Volume, by material and method

C9H11AlO2Se (P-1). Calculations give 10.72 Å³/atom with r2SCAN+D3(BJ), 10.62 Å³/atom with PET-OMat-S+D3(BJ) (machine-learned potential) and 10.62 Å³/atom with r2SCAN+rVV10. In the lab it is 11.39 Å³/atom (163 K, diffraction).

BaZn2Sn2 (P4/nmm). Calculations give 26.3 Å³/atom with DFT-PBE, 25.59 Å³/atom with DFT-r2SCAN and 24.7 Å³/atom with DFT-PBEsol. Experiment gives 24.92 Å³/atom (diffraction).

KClO2 (Cmcm). Calculations give 17.85 Å³/atom with DFT-r2SCAN, 17.85 Å³/atom with DFT-PBEsol and 15.5 Å³/atom with DFT (LDA). Experiment gives 18.07 Å³/atom (293 K, diffraction).

NaAuTe (P63/mmc). Calculations give 24.71 Å³/atom with DFT (LDA), 27.79 Å³/atom with DFT-PBE and 26.65 Å³/atom with DFT-r2SCAN. Experiment gives 25.54 Å³/atom (diffraction).